ZnTe (110)/hexagonal MoTe2 (0001) by r2SCAN+rVV10 with HSE06 band edges → valence-band edge of the film above that of the substrate -0.261 eV, conduction-band edge of the film above that of the substrate 0.564 eV
Ir3Zr in contact with ZrO2 by r²SCAN (remark: a learned potential made the glass; this method failed a lab check: effective work function on HfO₂) → effective metal work function 4.37 eV
Sc2(SeO3)3 (P63/m) by r²SCAN → V/N 15.9 A^3/atom; vs experimental value: volume = 15.68 Å³/atom (diffraction)
NiTe2–1L-arsenene interface by r2SCAN+rVV10 with HSE06 band edges (remark: this method failed a lab check: a barrier's change between two contacts, against spectra) → Schottky barrier height for electrons 0.882 eV, Schottky barrier height for holes 1.22 eV
Pt (111)/SiO2 (101) (P41212) by r2SCAN+rVV10 → shortest film–substrate distance 2.18 Å, interface dipole barrier -2.03 eV
β-(AlxGa1−x)2O3 (x = 0.25)/β-AlInxGa1−xO3 (x = 0.5) heterojunction on β-Ga2O3(001) by a dielectric-dependent hybrid with spin–orbit coupling (remark: this method failed a lab check: barrier for holes) → valence-band edge of the first layer above that of the second layer -0.0376 eV
Ga2Te5 (100)/Ge (111) by r2SCAN+rVV10 → work of interfacial separation 1.10 J/m², shortest film–substrate distance 2.64 Å, interface dipole barrier 0.195 eV
Cu (100)/Ga2AsP (100) [zincblende (110)], fit 2 by r2SCAN+rVV10 → shortest film–substrate distance 2.27 Å, interface dipole barrier -0.0654 eV